First-principles data

When Cs1 Cu1 Pa1 Se3 (space group Cmcm) is calculated with r²SCAN+rVV10, the mean Bader basin volume V_Bader of Cs is 37.0 Å3, the mean Bader basin volume V_Bader of Cu is 14.9 Å3, the mean Bader basin volume V_Bader of Pa is 20.9 Å3 and the mean Bader basin volume V_Bader of Se is 34.5 Å3.
When Ce(NH3)3Cl3 (space group P-1) is calculated with r²SCAN+rVV10 shifted to the HSE06 gap, the refractive index in the long-wavelength limit is 1.55, the high-frequency dielectric constant ε∞ is 2.40, the optical constant n at 589 nm is 1.56, the static electronic birefringence is 0.012, the birefringence value (Δn) at λ = 589 nm is 0.013 and the Abbe's number is 74.
When Au5 Mg2 Zn1 (space group Pbam) is calculated with DFT-r2SCAN, the plasma frequency ωp is 7.06 eV, the Fermi-surface rms average of vF is 11.0 ×10⁵ m/s, the interconnect figure of merit ρλ is 11.4 ×10⁻¹⁶ Ω m², the lowest plasma frequency ωp is 6.86 eV, the maximum Drude plasma frequency is 7.38 eV and the product of resistivity and electron mean free path along the most favourable axis is 10.7 ×10⁻¹⁶ Ω m².
We ran DFT-r2SCAN on Mo3CrB4 (space group Amm2) and found that its cell volume per atom is 10.0 Å^3/atom.
We ran r²SCAN + SOC on Cu1 Sc1 Se3 Sr1 (space group Cmcm) and found that its SOC-induced valence-band spin splitting is 0.00 meV, its spin-splitting parameter α of the valence band is 0.00 eV Å, its conduction band spin-splitting energy is 0.00 meV and its spin-splitting coefficient α for conduction electrons is 0.00 eV Å.
When rock-salt InAs (space group Fm-3m) is calculated with DFT-r2SCAN, the plasma frequency ωp is 6.86 eV, the Fermi-surface rms average of vF is 8.52 ×10⁵ m/s and the interconnect figure of merit ρλ is 9.78 ×10⁻¹⁶ Ω m².
We ran r²SCAN+U on F4 Tl1 V1 (space group P21/m) and found that its absolute local spin moment on V including SOC is 1.51 μ_B.
We ran DFT-r2SCAN on F6 Gd1 Y1 (space group P-6) and found that its spin splitting between the valence band edges is 0.21 eV and its energy separation between the spin-up and spin-down conduction band minima is 2.14 eV.
When orthorhombic KMnF3 (space group Pnma) is calculated with r²SCAN+U, the band-gap shift per unit pressure is 5.3 meV/GPa, the theoretical derivative of the band gap with respect to ln V is -0.35 eV, the theoretical hydrostatic deformation potential of the lowest direct gap (dE/d ln V) is -0.65 eV, the relative change in magnetic moment per unit volumetric strain, (dM/M)/(dV/V) is 0.06 and the modulus of hydrostatic compression is 66.6 GPa. As measured, KMnF3 (cubic perovskite, Pm-3m) has a bulk modulus of 64.89 GPa (298 K, adiabatic, from single-crystal elastic constants, ultrasonic pulse).
We ran r²SCAN+U on Sr5Ca3Mn5Ti3O24 (space group P1) and found that its net spin moment is 0.07 μB/atom.
When Sc3 Zr2 (space group C2/m) is calculated with DFT-r2SCAN, the Zr–Zr nearest-neighbor distance is 2.83 Å, the shortest Sc–Zr distance is 2.90 Å and the Sc–Sc nearest-neighbor distance is 3.20 Å.
We ran DFT-r2SCAN on Al1 Nb4 Ti4 (space group Fmmm) and found that its electronic density of states at the Fermi level N(EF) is 1.00 per eV per atom.
We ran DFT-r2SCAN on K1 Li1 S2 Zn1 (space group I-4m2) and found that its band-gap shift per unit pressure is 94.1 meV/GPa, its theoretical derivative of the band gap with respect to ln V is -3.13 eV, its theoretical hydrostatic deformation potential of the lowest direct gap (dE/d ln V) is -2.63 eV and its modulus of hydrostatic compression is 33.3 GPa.
We ran DFT-r2SCAN on the 193Ir Mössbauer spectrum of Ca1 Ir1 N1 (space group P42/mmc) and found that its Ir isomer shift relative to Ir metal is 1.68 mm/s.
We ran DFT-r2SCAN on Au2 Hf1 Pd2 (space group C2/m) and found that its reflectance at 450 nm is 49 %, its reflectance at 550 nm is 52 %, its reflectance at 633 nm is 50 % and its reflectance at 650 nm is 49 %.
We ran DFT-r2SCAN on Cr8 Cu3 Mn1 Se16 (space group R3m) and found that its shortest Cu–Se distance is 2.38 Å, its shortest Mn–Se distance is 2.45 Å and its shortest Cr–Se distance is 2.51 Å.
We ran DFT-r2SCAN on BaCu2Zn (space group Pmmn) and found that its imaginary part of the dielectric constant due to interband transitions at 0.5 eV is 56, its imaginary part of the dielectric constant due to interband transitions at 0.75 eV is 38, its imaginary part of the dielectric constant due to interband transitions at 1 eV is 29, its imaginary part of the dielectric constant due to interband transitions at 1.25 eV is 20, its imaginary part of the dielectric constant due to interband transitions at 1.5 eV is 16 and its imaginary part of the dielectric constant due to interband transitions at 2 eV is 11.
We ran DFT-r2SCAN on La3Mg3Al8 (space group Immm) and found that its Al–Al nearest-neighbor distance is 2.67 Å, its shortest Mg–Al distance is 2.78 Å and its shortest La–Al distance is 3.25 Å.
We ran DFT-r2SCAN on Co1 Zr2 (space group Cmcm) and found that its cell volume per atom is 18.9 Å^3/atom. In the lab, Co1 Zr2 (I4/mcm) shows a volume of 18.62 Å³/atom (diffraction).
We ran DFT-r2SCAN on C1 Sc2 Si1 Y1 (space group P4/mmm) and found that its formation energy is -0.69 eV per atom.
When Th3P4-type Th3As4 is calculated with r²SCAN+rVV10 shifted to the HSE06 gap, the refractive index in the long-wavelength limit is 4.38, the high-frequency dielectric constant ε∞ is 19.2, the optical constant n at 589 nm is 3.95, the photon energy at which the direct absorption coefficient reaches 1 μm⁻¹ is 0.84 eV, the theoretical E_onset − Eg is 0.25 eV and the photon energy at which the direct absorption coefficient reaches 10 μm⁻¹ is 1.21 eV.
We ran DFT-r2SCAN on Cu1 Sc3 Zn3 (space group Imm2) and found that its plasma frequency ωp is 3.54 eV, its Fermi-surface rms average of vF is 3.60 ×10⁵ m/s, its interconnect figure of merit ρλ is 15.5 ×10⁻¹⁶ Ω m², its lowest plasma frequency ωp is 2.35 eV, its maximum Drude plasma frequency is 4.63 eV and its product of resistivity and electron mean free path along the most favourable axis is 9.93 ×10⁻¹⁶ Ω m².
We ran DFT-HSE06 on Li2 Se4 Sn1 Th1 (space group P2/m) and found that its theoretical Eg^dir is 1.43 eV, its theoretical band gap in the presence of spin-orbit coupling is 1.19 eV and its theoretical Eg^dir (with SOC) is 1.43 eV.
When Mo2 Na1 O8 Tl3 (space group P-3m1) is calculated with r²SCAN shifted to the HSE06 gap, the photon energy at which the direct absorption coefficient reaches 1 μm⁻¹ is 4.60 eV, the theoretical E_onset − Eg is 0.18 eV, the photon energy at which the direct absorption coefficient reaches 10 μm⁻¹ is 4.93 eV, the direct-transition absorption coefficient α(589 nm) is 0.00 per μm and the maximum theoretical PV efficiency for a 0.5-micrometer-thick absorber (direct absorption only) is 0.0 %.